Calculated properties

According to DFT-PBEsol, Cd6SeS2Te3 (P31m, no. 157) has a volumetric mass density of 5.572 g/cm^3, a mean nearest-neighbor separation of 2.614 Å, a length of lattice vector a of 7.585 Å, a length of lattice vector c of 7.180 Å, a mean bond length at the S site for 4-fold coordination of 2.571 Å and a mean bond length at the Se site for 4-fold coordination of 2.683 Å.
At the WC level, YCuZn2 (Fm-3m) (remark: doubtful: it includes the strain energy of another functional's geometry) shows a ΔH_mix relative to YZn (Pm-3m) and CuZn (Pm-3m) of 0.377 meV atom⁻¹.
According to MACE-MPA-0 (machine-learned potential), the (100) epsilon-Ag3Sn surface (Pmmn, no. 59) (t_film = 11.9 Å) has a surface energy per unit area of 0.6 J/m2.
At the DFT-PBE level, a neutral native Te interstitial in hexagonal GeSb4Te7 (P-3m1, no. 164) (36-atom simulation cell) shows a maximum host-atom displacement of 1.133 Å.
Experiment gives YTaO4 (P2/c) a volume of 12.21 Å³/atom (diffraction). At the DFT-PBE level, M'-YTaO4 (P2/c) shows a volume of 13 Å³ per atom.
According to DFT-PBE, In2Al3GaN6 (Cm, no. 8) has a volumetric mass density of 5.164 g/cm^3, a mean nearest-neighbor separation of 1.950 Å, a length of lattice vector a of 12.16 Å, a b of 3.271 Å, a length of lattice vector c of 7.766 Å and a ∠(a, c) of the conventional cell of 104.9 deg.
At the optB88-vdW level, a neutral K-on-Mg antisite in K6MgO4 (P6_3mc, no. 186) (44-atom simulation cell) shows a net spin magnetization integrated over the cell of 0.964 μ_B and a largest atomic spin magnetic moment of 0.211 μ_B.
At the DFT-PBEsol level, the (010) Cu3AlIn2O6 surface (C2/m, no. 12) (t_film = 9.5 Å) shows a mean nearest-neighbor separation of 1.880 Å, a separation of the film's two opposite outermost atomic planes of 7.688 Å and a separation of the closest pair of atoms of 1.810 Å.
According to DFT-r2SCAN, the (10-10) HfRe2 surface (P6_3/mmc, no. 194) (t_film = 4.5 Å) has a work function of 4.1 eV.
At the MEAM (force field) level, Fe2CoNi (Pmmm, no. 47) (remark: doubtful: it relaxed to a cell whose proportions differ from the given one's by over 8%; without LO-TO splitting) shows a highest phonon wavenumber at q = 0 (without LO–TO splitting) of 294 1/cm.
At the PBE+D3(BJ) level, a sheet of ZrPtS2Se2 (Pm) (1 layer) shows a calculated band-gap energy of 0.7 eV.
At the DFT (LDA) level, TiCoNiSi6 (Cm) shows a density of states within about 0.4 eV of the Fermi energy of 0.315 states/eV per atom.
According to PET-OMAD-S (machine-learned potential), GeSiCSn (P3m1, no. 156) has a formation enthalpy of 0.4 eV per atom.
According to DFT-PBE, the (010) Al4P3As surface (Cm, no. 8) (t_film = 7.8 Å) has an E_vac − E_CBM of 4.3 eV.
At the DFT-PBE level, the (110) HfTi2N3 surface (I4/mmm, no. 139) (t_film = 8.7 Å) shows a work function of 2.5 eV.
According to optB88-vdW, WC-type CrC (P-6m2, no. 187) has a density of states within about 0.2 eV of the Fermi energy of 0.312 states/eV per atom and a mean Fermi speed of 3.818 10⁵ m/s.
At the DFT-PBE level, Ba2H3NSe6 (P-62m, no. 189) (remark: doubtful: the gap is so narrow that the bands may be inverted) shows an effective mass of electrons of 0.50 m₀.
According to DFT-PBEsol, the (010) ScNbSiGe surface (Pmc2_1, no. 26) (t_film = 10.4 Å) has a surface energy per unit area of 2.4 J/m2.
In the lab, SrSe (Fm-3m) shows a band gap of 3.81 eV (NaCl structure, 2 K, indirect, X-Gamma). According to rev-vdW-DF2, B1 SrSe has a calculated band-gap energy of 2.1 eV.
At the DFT-PBEsol level, the (110) Y2Sc3N5 surface (I4/mmm, no. 139) (t_film = 9.3 Å) shows an E_vac − E_CBM of 3.2 eV.
At the DFT-PBE level, Zr substituting for Ti in L12 TiZn3 (Pm-3m) (25% Zr) shows a density of states within about 0.4 eV of the Fermi energy of 0.721 states/eV per atom.
According to LAK, the neutral Ge vacancy in W2Si3Ge (Amm2, no. 38) (36-atom simulation cell) has a density of states within about 0.4 eV of the Fermi energy of 0.285 states/eV per atom.
According to DFT-PBE, NbPt2 (Immm, no. 71) has a density of states within about 0.2 eV of the Fermi energy of 0.577 states/eV per atom and a mean Fermi speed of 5.897 10⁵ m/s.
At the PBE0@PBE level, the (100) GeSiO4 surface (Cmmm, no. 65) (t_film = 12.3 Å) shows a calculated direct band gap of 5.695 eV.